First-principles data

orthorhombic zinc germanium nitride; r²SCAN; volume: 11 Å³/atom; vs experiment: volume = 11.40 Å³/atom (diffraction)
CsOH [Cmc21]; revPBE; volume: 30 Å³/atom
tetragonal cesium superoxide; RPBE; volume: 28 Å³/atom; vs experiment: volume = 24.55 Å³/atom (diffraction)
K3GdF6 [P2_1/c]; vdW-DF2; volume: 20 Å³/atom
aluminum chloride [C2/m]; vdW-DF2; volume: 24 Å³/atom; vs experiment: volume = 22.09 Å³/atom (diffraction)
Sc5Ge3 [P63/mcm]; rVV10; volume: 20 Å³/atom
dicobalt boride [I4/mcm]; LAK; volume: 9 Å³/atom; vs experiment: volume = 8.85 Å³/atom (diffraction)
alpha-lithium metaborate; HSE06; volume: 10 Å³/atom; vs experiment: volume = 9.26 Å³/atom (diffraction)
Re2P [Pnma]; revPBE+D3; volume: 13 Å³/atom; vs experiment: volume = 13.62 Å³/atom (diffraction)
chalcopyrite cadmium germanium phosphide; vdW-DF-cx; volume: 22 Å³/atom; vs experiment: volume = 22.15 Å³/atom (diffraction)
Zr5Pb3 [P63/mcm]; HSE06+D3; volume: 22 Å³/atom; vs experiment: volume = 23.04 Å³/atom (diffraction)
tetrahydroxydiboron [P2_1/c]; r²SCAN+rVV10; volume: 8 Å³/atom; vs experiment: volume = 8.98 Å³/atom (273 K, diffraction)
Ti2Ag [I4/mmm]; r²SCAN+D3; volume: 17 Å³/atom
RhGa3 [P4_2/mnm]; r²SCAN; volume: 17 Å³/atom; vs experiment: RhGa3 (Cmc21): volume = 15.56 Å³/atom (diffraction)
antifluorite magnesium plumbide; r²SCANh; volume: 26 Å³/atom; vs experiment: volume = 26.38 Å³/atom (293 K, diffraction)
Ag8SiS6 [Pna2_1]; r²SCANh; volume: 20 Å³/atom; vs experiment: volume = 19.59 Å³/atom (diffraction)